DFT results

Calculations on Ge2 Mo1 in #180 with r2SCAN yield a V/N of 15 A^3/atom. Experiment gives Ge2 Mo1 (Pnma) a volume of 15.65 Å³/atom (diffraction). Calculations on scheelite-type YAsO4 in #88 with a search for hops corrected in HSE06 (with a learned potential, which alone relaxed some or all structures) yield a HSE06 3D percolation barrier for interstitial H migration of 0.493 eV. With r2SCAN, we obtain for As8 Co8 Pr3 Sc1 in #123 (remark: 4f moments left out; the magnetic order is undecided) a magnetization M of 0.0 Bohr magnetons per atom. Calculations on Ag4 Al2 Ca1 (110) in #139 with the study of adsorption in HSE06 (starting from r2SCAN's structures) yield a ΔE_ads(COOH) at the HSE06 level of -1.20 eV, a HSE06 adsorption energy difference (COOH minus HCOO) of 1.439 eV and a ΔE_ads(HCOO) at the HSE06 level of -2.64 eV. With r2SCAN+U+rVV10, we obtain for Be1 Cr8 F48 Mg3 in #2 a shear elastic modulus of 21 GPa and a modulus of elasticity of 49 GPa. With r2SCAN, we obtain for Ti in dilute solid solution in B2 Ir1 in #59 an Ir-site substitutional solution enthalpy of Ti of -2.38 eV, a solution energy of Ti on the Ir site at saturation of 0.96 eV and a relaxation volume of Ti on the Ir site of -0.9 Å3. Calculations on Cd1 Cu2 S3 Se1 Ti1 in #8 with r2SCAN yield a shear elastic modulus of 20 GPa and a modulus of elasticity of 54 GPa. With PBEsol, we obtain for Fe1 Sc2 Si2 in #12 a density of 4.25 g/cm3, a formation energy with respect to competing phases of -4 meV/atom and a DOS at the Fermi level of 0.70 per eV per atom. With r2SCAN, we obtain for Ag2HgGeSe2S2 in Pc a density of 5.94 g/cm3, a formation energy with respect to competing phases of -2 meV/atom and an atomisation energy per atom of 2.91 eV atom⁻¹. With HSE06, we obtain for N4 O3 S4 in #14 a computed Eg of 2.8 eV. With r2SCAN, we obtain for the (11-2) surface of PdSi15B8P8 in C2 a surface energy σ of 1.4 J m⁻². With r2SCAN, we obtain for Ru4 Sc1 Sn3 in #139 a formation energy of -0.4 eV atom⁻¹.